Calculated properties

AlB5N5P (P-6m2) / r2SCAN0 / computed band gap: 1.67 eV
ordered Hg0.2Zn0.8Te (R3m), ε_[0001] = -1%, uniaxial / r²SCAN / computed band gap: 0.91 eV
CoNi3Au2Sn8 intermetallic (Pm) / r2SCAN+rVV10 / computed band gap: 0.00 eV
gallium sulfide (GaS) (R-3m) / PBEsol+D3 / computed band gap: 1.57 eV [experiment: GaS (3-layer polytype, R-3m): band gap = 2.55 eV (film, room-temperature photoluminescence)]
GaAlO3 (Pnma), on the lattice of ScAlO3 / SCAN / computed band gap: 2.79 eV [experiment: GaAlO3 (alloy, R-3c): band gap = 6.45 eV (film, XPS energy-loss onset)]
In3Ga4SbAs6 (R3m), +2% biaxial strain in the (0001) plane / HSE / computed band gap: 0.17 eV
Fe2NiB (I-4), -0.5% uniaxial strain along [001] / HSE / computed band gap: 0.00 eV
AgIn5 intermetallic (I4/mcm), under an applied pressure of 2 GPa / HSE12 / computed band gap: 0.00 eV
CuHSe (Ama2) / HSE / computed band gap: 1.61 eV
MnReIr8 intermetallic (P4/m), 120° spin spiral / HSE / computed band gap: 0.00 eV
C4H5N3Se (P-1) / HSE06+D3(BJ) / computed band gap: 4.66 eV
C13H10N4O5 (C2), at 2 GPa / HISS / computed band gap: 3.05 eV
FeNiMn2O6 (R3), on the lattice of FeNiTi2O6 / r²SCAN / computed band gap: 0.00 eV
Hf2Co2SiGe3 (Amm2) / HSE12s+SOC / computed band gap: 0.00 eV
RhPt3 intermetallic (Pm-3m), +1.2% biaxial strain parallel to (001) / r2SCAN-L / computed band gap: 0.00 eV
ZrCo5 (F-43m) / PBEsol+DMFT / computed band gap: 0.00 eV
GeBiTe3 (R-3), keeping the GeSbTe3 lattice / HSE06+D3(BJ) / computed band gap: 0.59 eV
C5H12Cl2N2Pd (P212121), at 1.5 GPa / r²SCAN / computed band gap: 2.39 eV
C14H12N2S4 (P-1), under an applied pressure of 2 GPa / rVV10 / computed band gap: 0.72 eV
NiGe (I4/mmm) / r²SCAN / computed band gap: 0.00 eV
ZrPdPtTl intermetallic (F-43m) / GGA-PBEsol / computed band gap: 0.00 eV
Mg2Zr2Mn (I4/mmm), -2% uniaxial strain along [110] / GGA-PBEsol / computed band gap: 0.00 eV
C6H5ClN2 (P-1), under an applied pressure of 6 GPa / DFT-LDA / computed band gap: 2.00 eV
Ti2WCr2Mo intermetallic (C2/m), keeping the Zr2WCr2Mo lattice / GGA-PBEsol / computed band gap: 0.00 eV